Experiment gives ZnTe (F-43m) an electron mass of 0.13 m_e. WC predicts that zinc blende ZnTe has an electron effective mass of 0.07 m0. r²SCAN+rVV10 predicts that CdZn5Se3Te3 (P3m1) has an electron effective mass of 0.12 m0. PBEsol+D3(BJ) predicts that La4O3S3 (P2/m) (at 3 GPa) has an electron effective mass of 0.80 m0. In the lab, CdF2 (Fm-3m) at ambient pressure shows an electron mass of 0.4 m_e. r²SCAN gives fluorite CdF2 (Fm-3m) (at 12 GPa) an electron effective mass of 0.40 m0. PBE predicts that K2GeBr6 (P4/mnc) (cell parameters taken from K2SnBr6) has an electron effective mass of 0.57 m0. GFN1-xTB (tight binding) gives GeSi4C5 (I-4m2) ((001) biaxial strain, ε = +0.8%) an electron effective mass of 0.42 m0. PBEsol gives Ba2SrTi3O9 (Pm) ((001) biaxial strain, ε = -1.2%) an electron effective mass of 0.57 m0. mBJ predicts that Mg4CuGaO6 (P2/m) (under an applied pressure of 4 GPa) has an electron effective mass of 0.52 m0. PBE+D3(BJ) predicts that AuScBr4 (C2/m) (remark: doubtful) has an electron effective mass of 0.99 m0. PBEsol predicts that Mg2TiGeO6 (R3) (+0.5% biaxial strain in the (0001) plane) has an electron effective mass of 1.33 m0. PBEsol gives ScTaO4 (Cmc21) (remark: doubtful) an electron effective mass of 2.02 m0. PBE predicts that HgSeWO6 (P-421m) has an electron effective mass of 1.11 m0. r²SCAN+D3(BJ)-ATM predicts that TaNbSe5 (P1) (remark: doubtful: the gap is so narrow that the bands may be inverted) has an electron effective mass of 0.60 m0. Measurements on unstrained WO3 (P21/c) find an electron mass of 0.9 m_e (298 K, approximate value). PBEsol gives WO3 (Pm-3m) (-4.5% uniaxial strain along [001], other dimensions held) (remark: doubtful) an electron effective mass of 0.23 m0. rev-vdW-DF2 gives H2SeO4 (P212121) (uniaxial ε_[010] = +1%, ε⊥ = 0) an electron effective mass of 0.64 m0. Measurements on SnO2 (P42/mnm) find an electron mass of 0.3 m_e (density-of-states). PBE+D3(BJ) gives rutile stannic oxide an electron effective mass of 0.17 m0. rVV10 gives SnGeSSe (Pm) ((001) biaxial strain, ε = +1.5%) an electron effective mass of 0.37 m0. PBEsol+U gives NaY2FeO6 (R-3) (+1.5% uniaxial strain along [0001]) (remark: doubtful) an electron effective mass of 3.13 m0. PBE predicts that GeSi2N4 (P21/m) ((001) biaxial strain, ε = +0.8%) has an electron effective mass of 0.41 m0. PBEsol+D3 predicts that PbSiCl6 (P312) (+1.5% shear strain between [11-20] and [0001]) (remark: doubtful) has an electron effective mass of 1.61 m0. PBEsol predicts that CsBiZr2O6 (P4/mmm) has an electron effective mass of 0.36 m0. PBEsol predicts that NaCu3O2 (R-3m) (remark: doubtful) has an electron effective mass of 3.09 m0. SCAN predicts that HfSnGe2O8 (Cmmm) has an electron effective mass of 0.30 m0. r²SCAN predicts that In5GaP6 (P31m) has an electron effective mass of 0.09 m0. rev-vdW-DF2 predicts that WMoTe4 (P-6m2) (under an applied pressure of 3 GPa) has an electron effective mass of 0.40 m0. PBEsol predicts that NaLaAlTaO6 (F-43m) (remark: doubtful) has an electron effective mass of 1.03 m0. GFN1-xTB (tight binding) gives Mo2SSe3 (P3m1) (+1.5% shear strain between [1-100] and [11-20]) an electron effective mass of 0.91 m0. PBEsol predicts that barium chloride (BaCl2) (Pnma) ((100) biaxial strain, ε = -1.5%) has an electron effective mass of 0.68 m0. r²SCAN predicts that NaBiO2 (R-3m) has an electron effective mass of 0.36 m0. PBE+D3 predicts that NaTlSb2Te4 (C2/m) has an electron effective mass of 0.15 m0. PBE gives HfSnSe4 (I-4) an electron effective mass of 0.61 m0. r²SCAN+D4 predicts that Al4P3As (Amm2) has an electron effective mass of 0.31 m0.